PET-MAD-S 1.6 (machine-learned potential) gives La3HfSc2Ga6 (space group Cmmm) an average volume per atom of 22.3 Å3/atom.
LDA gives tetragonal AuNb$_{2}$ (space group P4/nmm, tetragonal) an average volume per atom of 17.0 Å3/atom.
r2SCAN+D4 predicts that tetragonal Cd$_{3}$S$_{2}$Te (space group I-4m2, tetragonal) has an average volume per atom of 28.1 Å3/atom.
r2SCAN+rVV10 gives ilmenite-type MgSnO3 (space group R-3) an average volume per atom of 11.2 Å3/atom.
rVV10 predicts that W4S5Se3 (space group P3m1) (at 1.5 GPa) has an average volume per atom of 19.0 Å3/atom.
r2SCAN+SOC gives monoclinic AuAsTe$_{4}$ (space group C2/m, monoclinic) an average volume per atom of 27.1 Å3/atom.
Experiment gives unstrained Ti2N (P42/mnm) a volume of 12.37 Å³/atom (diffraction). HSE06 gives anti-rutile Ti$_{2}$N (uniaxially strained by -1.5% along [110]) an average volume per atom of 12.0 Å3/atom.
SevenNet-l3i5 (machine-learned potential) predicts that monoclinic PbMgCs$_{2}$Se$_{3}$S (space group Cm, monoclinic) has an average volume per atom of 35.7 Å3/atom.
SevenNet-l3i5 (machine-learned potential) gives Cd2Hg2SeS2Te (space group Pm) an average volume per atom of 29.8 Å3/atom.
OFR2 gives tetragonal CrZrN (space group P4/nmm, tetragonal) an average volume per atom of 12.0 Å3/atom.
optB86b-vdW gives MgHf2Au3 (space group P4/mmm) an average volume per atom of 18.5 Å3/atom.
r2SCAN+rVV10 gives orthorhombic CrNb$_{5}$ (space group Cmmm, orthorhombic) (under 10 GPa pressure) an average volume per atom of 16.0 Å3/atom.
SevenNet-l3i5 (machine-learned potential) predicts that tetragonal InPt$_{2}$Mg (space group I4/mmm, tetragonal) ((001) biaxial strain, ε = -3%) has an average volume per atom of 16.4 Å3/atom.
r²SCAN gives rhombohedral Zn$_{2}$BeS$_{3}$ (space group R3m, rhombohedral) an average volume per atom of 17.8 Å3/atom.
r²SCAN gives trigonal SnTlScBr$_{6}$ (space group P312, trigonal) (uniaxially strained by +1.5% along [1-100]) an average volume per atom of 36.4 Å3/atom.
r²SCAN gives rhombohedral AuSr$_{2}$O$_{2}$Br (space group R-3m, rhombohedral) an average volume per atom of 23.2 Å3/atom.